Compound  Space group  System  Functional  Remark  Formation energy from the elements [eV per atom]  measured
tetragonal HfMnRhNi  No. 111  -  PET-OMat-S (machine-learned potential)  -  -0.42  -
cubic ZrMn2  No. 227  -  MS2  -  -0.15  ZrMn2 (P63/mmc): formation enthalpy = -74.1 kJ/mol (powder, high-temperature direct synthesis calorimetry)
Rh2CoAl3  Cmmm  -  r2SCAN meta-GGA  -  -0.95  -
orthorhombic MoFeIr2  No. 47  -  r2SCAN meta-GGA  not the ground state  -0.23  -
triclinic CuAgAl2S2Te2  No. 1  P1 order with 58% unlike pairs  r2SCAN meta-GGA  -  -0.63  -
tetragonal V5RuFe4  No. 123  -  SevenNet-l3i5 (machine-learned potential)  -  -0.21  -
monoclinic Ba2AlSnP  No. 11  -  MS0  doubtful: it includes the strain energy of another functional's geometry  -0.86  -
orthorhombic Ni2VSi  No. 26  -  r2SCAN meta-GGA  -  -0.27  -
rhombohedral AlRhH6  No. 166  -  DFT (PBEsol)  -  0.16  -
Au2BiSe  R-3m  -  HSE06 hybrid DFT  -  0.06  -
hexagonal LiFeSe2  No. 186  -  r2SCAN meta-GGA  doubtful: it includes the strain energy of another functional's geometry  -0.61  -
triclinic C26H12Se8  No. 2  -  vdW-DF-cx  doubtful: it includes the strain energy of another functional's geometry  0.27  -
MgGeS3  C2/c  -  SCAN  doubtful: it includes the strain energy of another functional's geometry  -0.87  -
Mn2Ni3  R-3m  -  PET-OMat-S (machine-learned potential)  -  0.00  -
tetragonal HgInGa4Te8  No. 111  -  r2SCAN meta-GGA  -  -0.34  -
rhombohedral Cu3CdHfO6  No. 160  -  r2SCAN meta-GGA  -  -1.29  -
β-RbCuC2  -  -  r2SCAN+D3(BJ)  -  0.25  -
cubic LaN2  No. 225  -  DFT (PBEsol)  -  0.39  -
AgCuHgGeTe4  Ama2  -  PET-OMat-S (machine-learned potential)  -  -0.08  -
triclinic C11H24Cl6Tl2Te2  No. 2  -  rVV10  -  -0.29  -
BaSrCa4P2Sb2  I4mm  -  HSE06 hybrid DFT  -  -1.13  -
monoclinic PtSe2  No. 14  -  DFT-LDA  doubtful: it includes the strain energy of another functional's geometry  -0.25  -
rhombohedral InGa4Al2As7  No. 160  -  SevenNet-0 (machine-learned potential)  -  -0.37  -
cubic BaMoSe3  No. 221  -  PET-OMat-S (machine-learned potential)  -  -0.81  -
tetragonal Ru3CoNi4  No. 123  -  OFR2  doubtful: it includes the strain energy of another functional's geometry  0.15  -
rhombohedral Ba6Tc2N6O  No. 148  -  r2SCAN meta-GGA  -  -1.07  -
tetragonal Ca3PClBr2  No. 123  -  optB88-vdW  -  -2.23  -
monoclinic Zn3Si2GeP6  No. 5  -  DFT-LDA  doubtful: it includes the strain energy of another functional's geometry  -0.25  -
hexagonal Ta2MoTe6  No. 187  -  PET-OMat-S (machine-learned potential)  doubtful: it includes the strain energy of another functional's geometry  -0.31  -
trigonal Ta2HfSiC4  No. 156  -  HSE06 hybrid DFT  -  -0.08  -
orthorhombic HfPd2Cu  No. 59  -  DFT (PBEsol)  -  -0.65  -
MgTi2Pt4Zn  R-3m  -  r2SCAN meta-GGA  -  -0.87  -